Computed values

LDA predicts that a neutral Sn vacancy (next to 3 Se) in Sn3Ge5Se5Te3 (space group Pm) (32-atom cell, from the pure elements) (remark: doubtful: it includes the strain energy of another functional's geometry) has a ΔEf of 2.1 eV.
AM05 predicts that Ta₃Nb₂CrC₆ (space group P3m1) has a density of electronic states g(E) within roughly 0.4 eV on either side of the Fermi level of 0.412 states/eV per atom, a spin polarization around the Fermi energy of 15.92 % and a largest local magnetic moment (spin contribution) of 1.877 μB.
HSE gives iodine at the selenium position (ISe) in MgAgSe₂O₆ (space group C2/m) (1 in 6) a density of electronic states g(E) within roughly 0.4 eV on either side of the Fermi level of 0.030 states/eV per atom.
GGA-PBEsol predicts that a neutral B interstitial in CrPd4Au4 (space group I4/mmm) (27-atom cell) (remark: not the ground state) has a largest displacement of a host atom of 0.213 Å.
GGA-PBEsol predicts that ZrPtGa (space group P-62m) has a lattice parameter along the a axis of 7.099 Å, a lattice parameter c of 3.551 Å, a theoretical density of 11.45 g/cm^3, an average nearest-neighbor distance ⟨dNN⟩ of 2.674 Å and an average distance from Ga to its 4 nearest neighbors of 2.615 Å.
HSE predicts that ilmenite-type ZnSiO3 (space group R-3) has a calculated largest energy gap near the Fermi level of 5.962 eV and a calculated energy of the lowest unoccupied state relative to the highest occupied state of 5.962 eV.
HISS predicts that the (010) surface of Ga2AlNAs2 (space group Cm) (5.6 Å film) has an EA of 4.3 eV.
HSE12 predicts that the (001) facet of CuTiGe (space group I4/mmm) (13.0 Å film) has a density of electronic states g(E) within roughly 0.2 eV on either side of the Fermi level of 0.348 states/eV per atom.
LDA predicts that a (110)-oriented slab of BaPdTe (about 11 Å thick (on the ordered crystal's own axes)) has a valence band maximum below the vacuum level of 3.4 eV.
mBEEF predicts that K2Pb2Ge2O7 (space group P-3) has an average volume per atom of 18 Å³/atom.
r²SCAN predicts that a neutral aluminum vacancy (VAl) (site 1 of 4) in Al₇P₂As₅ (space group I-4m2) (70-atom cell) has a net spin magnetic moment per cell of 3 μB and a largest local magnetic moment (spin contribution) of 0.319 μB.
r²SCAN gives a neutral aluminum-on-zirconium antisite defect (AlZr) (site 5 of 5) in Zr₁₂AgAl₃ (space group P4/mmm) (32-atom cell) an average outward relaxation of the first-neighbor shell around the defect of -0.022 Å and a largest displacement of a host atom of 0.057 Å.
GGA-PBEsol predicts that iron at the indium position (FeIn) (site 3 of 3) in In₆NPAs₄ (space group C2) (1 in 24) (remark: doubtful: the moment doesn't fit the electron count, so bands are partly filled on this k-mesh) has a net spin magnetic moment per cell of 4.493 μB and a largest local magnetic moment (spin contribution) of 2.995 μB.
r²SCAN gives a neutral oxygen vacancy (Vac_O) (site 2 of 4) in WV₂IrO₈ (space group Imm2) (36-atom cell, from the pure elements) a ΔEf of 4.3 eV.
WC gives RbSb (space group P2₁/c) (remark: doubtful: it includes the strain energy of another functional's geometry) a ΔEf of -0.5 eV/atom. Experimentally, RbSb (P212121) has a formation enthalpy of -100 kJ/mol (298.15 K, National Bureau of Standards selected value).
r²SCAN gives molybdenum at the germanium position (MoGe) in Ni₂Ge (dinickel germanide) (space group P6₃/mmc) (25% Mo) a density of electronic states g(E) within roughly 0.4 eV on either side of the Fermi level of 0.711 states/eV per atom.